PdPt4FeP in P4/mmm; PBEsol; density of states within about 0.4 eV of the Fermi energy: 0.560 states/eV per atom; largest local magnetic moment (spin contribution): 3.371 μB; MAE (positive for easy axis): -0.407 meV/atom; magnetocrystalline anisotropy energy density (positive for an easy axis): -4.464 MJ/m³; orbital part of the moment on the most strongly magnetic element: 0.032 μB
Ga2Ru4MnMg in Immm; PET-OMat-S (machine-learned potential); volume per atom: 14.0 Å^3/atom
CaSr3O4 in Cmmm; rigid-ion Morse (force field) (remark: without LO-TO splitting); highest Γ-point phonon frequency: 503 cm^-1
Ni2Ce3B2N3 in I4/mmm; HISS; calculated E_gap: 0.00 eV
Al4N2AsSb in P3m1; PBEsol; volume per atom: 15.9 Å^3/atom
Cd2BaLi2Ge2 in R-3m, -1% uniaxial strain along [1-100]; CHGNet 0.3.0 (machine-learned potential); volume per atom: 23.7 Å^3/atom
Ta2O5 in Pbam; r²SCAN; volume per atom: 17.3 Å^3/atom [lab value: Ta2O5 (Pmmm): volume 12.73 Å³/atom (diffraction)]
Zn3Au2Ni3 in P-4m2, -0.75% uniaxial strain along [001]; r²SCAN; lattice constant a: 3.764 angstrom; cell parameter along the c axis: 7.470 angstrom; mass density: 12.02 g/cm3; average nearest-neighbor distance: 2.623 angstrom; minimum distance from Au to its nearest neighbors: 2.607 angstrom; longest center-to-vertex distance in the Au coordination polyhedron: 2.696 angstrom
Al3RhMg2 in R-3m; PBEsol (remark: without LO-TO splitting); highest Γ-point phonon frequency: 464 cm^-1
CrAsS2 in C2/m, on the lattice of CrSbS2; HSE12s; density of states within about 0.4 eV of the Fermi energy: 0.164 states/eV per atom; largest local magnetic moment (spin contribution): 3.026 μB
In2Si2O7 in P21/m, on the lattice of Y2Si2O7; PBEsol; average electron effective mass: 0.31 m₀
In5SbAs4 in I4/mmm, at 1 GPa; r²SCAN; relative volume change: -1.442 %